compound  symmetry  system  theory  remark  result  measured
Mo2Se3Te  P3m1  -1% biaxial strain in the (0001) plane  MACE-MPA-0+D3(BJ) (machine-learned potential)  -  E(ε) − E(0) 2.163 meV atom⁻¹; half-trace of the in-plane stress tensor (compression negative) -1.665 GPa  -
Rb$_{2}$CaNiF$_{6}$  R$\bar{3}$m  -  PBE+U  -  cell volume per atom 17.1 A^3/atom  -
BAlAsSb  R3m  -  LDA  -  B$_{0}$ 85 GPa  -
rock-salt NbC  -  -  LDA (VWN)  -  DOS near E$_{F}$ (about ±0.2 eV) 0.372 states/eV per atom; average electron speed at the Fermi level 7.971 10⁵ m/s  -
ordered Hf$_{0.5}$Ti$_{0.5}$NbSi$_{2}$  Pmmm  -  r2SCAN+rVV10  doubtful: it includes the strain energy of another functional's geometry  E$_{form}$ -0.41 eV/atom  -
Ta$_{2}$NS  Amm2  +2.4% uniaxial strain along [010]  PET-OMAD-S (machine-learned potential)  -  E(ε) − E(0) 4.901 meV atom⁻¹; uniaxial stress (+ tensile, − compressive) 4.821 GPa  -
SiO$_{2}$  C2/c  -2.25% uniaxial strain along [100]  r²SCAN  -  maximum first-shell O–neighbour separation r$_{max}$ 1.616 angstrom  -
elpasolite Rb$_{2}$NaNiF$_{6}$  -  -  PBE+U  -  maximum site-projected spin moment 2.330 μ_B  -
KLiH2S2  P-4m2  at 16 GPa  GGA-PBEsol  -  m$_{h}$* (harmonic average over directions) 0.910 m_0  -
CoP$_{2}$O$_{4}$  P4$_{2}$/mbc  -  r²SCAN  -  magnetization M 0.00 μB per atom  -
Y$_{3}$Ga$_{2}$AlN$_{6}$  Cm  -  GGA-PBEsol  -  cell volume per atom 14.1 A^3/atom  -
HfTaZr$_{2}$Si$_{4}$  Pmmm  -  GGA-PBE  -  DOS near E$_{F}$ (about ±0.2 eV) 0.495 states/eV per atom  -
LiCaSn  P$\bar{6}$m2  -  GGA-PBEsol  without LO-TO splitting  maximum zone-center phonon frequency (no LO-TO splitting) 352 cm^-1  -
Cr$_{2}$PI  Pmn2$_{1}$  +1% uniaxial strain along [001]  LDA  -  DOS near E$_{F}$ (about ±0.2 eV) 0.665 states/eV per atom; maximum site-projected spin moment 3.417 μ_B  -
LaCoO$_{3}$  Imma  -4.5% biaxial strain in the (010) plane, other dimensions held  GGA-PBE  -  magnetization M 0.00 μB per atom  LaCoO3 (phase not stated): saturation moment per atom = 0.14 μB (epitaxial film under tensile strain)
Cd$_{3}$SeTe$_{2}$  P3m1  at 4.5 GPa  PBE+D3  without LO-TO splitting  maximum zone-center phonon frequency (no LO-TO splitting) 207 cm^-1  -
TeMoO$_{6}$  P2$_{1}$/m  -  revTPSS  -  calculated VBM–CBM gap 0.00 eV  -
ordered PbHf$_{0.5}$Ti$_{0.5}$O$_{3}$  Fm$\bar{3}$m  +1.2% uniaxial strain along [110]  r²SCAN  -  cell volume per atom 13.1 A^3/atom  -
BN  P$\bar{6}$m2  +1.5% shear strain between [1-100] and [0001]  rev-vdW-DF2  doubtful: differences from other cells or methods may come from unequal k-meshes, smearings or other settings; without LO-TO splitting  maximum zone-center phonon frequency (no LO-TO splitting) 1345 cm^-1  unstrained BN (hexagonal, AA' stacking, P63/mmc): highest zone-centre phonon = 1366 cm⁻¹ (Raman spectroscopy)
NaPSSe  R3m  -  GGA-PBE  -  CBM effective mass 0.18 m_0  -
2H-SnS2  P-3m1  -  HSE06+D3(BJ)  -  calculated direct band gap 2.671 eV  smallest direct gap = 2.88 eV (CdI2 type (C6), direct transition, optical absorption)
WMoS3Se  P3m1  -  LDA  doubtful: it includes the strain energy of another functional's geometry  E$_{form}$ -1.08 eV/atom  -
Ga$_{2}$AlP$_{3}$  P3m1  -  LDA  -  cell volume per atom 19.8 A^3/atom  -
Cu$_{3}$AgCl$_{4}$  P$\bar{4}$3m  -  LDA  without LO-TO splitting  maximum zone-center phonon frequency (no LO-TO splitting) 264 cm^-1  -